Calculated properties

Formula	Symmetry	Theory	Result	measured
In4SbAs3	I-42m	HSE06	calculated minimum direct band gap 0.32 eV	-
Fe2O3	P-31c	HSE06	calculated minimum direct band gap 3.12 eV; D_calc 5.26 g/cm^3	Fe2O3 (corundum, R-3c): smallest direct gap 2.58 eV (photoelectrochemical spectral response); Fe2O3 (hematite, R-3c): density 5.26 g/cm³ (specific gravity)
melilite-type MgSr2Si2O7	-	HSE06	calculated minimum direct band gap 6.61 eV; D_calc 3.67 g/cm^3; formation energy with respect to competing phases -24 meV per atom	-
MgLi2S2	P3m1	HSE06	calculated minimum direct band gap 4.21 eV; D_calc 1.93 g/cm^3; formation energy with respect to competing phases 58 meV per atom	-
beta-cryolite (AlNa3F6)	Immm	HSE06	calculated minimum direct band gap 8.32 eV	-
L21 AlVFe2	-	HSE06	calculated minimum direct band gap 1.37 eV	-
MnCoS2	R3m	r2SCAN	calculated minimum direct band gap 1.24 eV	-
Mn2OCl2	Fddd	r2SCAN+U+rVV10	calculated minimum direct band gap 3.13 eV	-
CsCN	R3m	r2SCAN+rVV10	calculated minimum direct band gap 5.89 eV	-
Ca(OH)2	Pmn21	r2SCAN+rVV10	calculated minimum direct band gap 4.96 eV	-
FeLiO2	P4/mbm	r2SCAN+U	calculated minimum direct band gap 1.77 eV	-
CrLiGeO4	P-4m2	r2SCAN+U	calculated minimum direct band gap 3.04 eV	-
HgIn2Se4	I-4	HSE06	calculated minimum direct band gap 1.46 eV	band gap 1.58 eV (experimental column of Table 2)
PdB2S4	C2/m	HSE06	calculated minimum direct band gap 2.74 eV	-
BeCO3	Ama2	PBE0	calculated minimum direct band gap 8.84 eV; D_calc 2.21 g/cm^3; formation energy with respect to competing phases 12 meV per atom	-
Al2Nb6O11	P-3m1	PBE	calculated minimum direct band gap 1.04 eV	-
RuNiNaO4	P-1	r2SCAN+U	calculated minimum direct band gap 0.99 eV	-
GaO2H	Pca2_1	HSE06	calculated minimum direct band gap 5.21 eV	GaO2H (Pnma): band gap 5.27 eV (film)
PdMn2O4	P2_1/c	r2SCAN+rVV10	calculated minimum direct band gap 1.10 eV	-
Cs3RbSe2	Pmc21	HSE06	calculated minimum direct band gap 2.91 eV	-
ZnCs2SiS4	Imm2	HSE06	calculated minimum direct band gap 4.24 eV; D_calc 3.17 g/cm^3; formation energy with respect to competing phases 6 meV per atom	-
Pt2NaK3As4	Pc	HSE06	calculated minimum direct band gap 1.37 eV	-
Ni3Rb2O4	Fddd	HSE06	calculated minimum direct band gap 3.74 eV	-
Be2AuNaAs2	P-3m1	HSEsol	calculated minimum direct band gap 0.86 eV; D_calc 6.35 g/cm^3; formation energy with respect to competing phases 179 meV per atom	-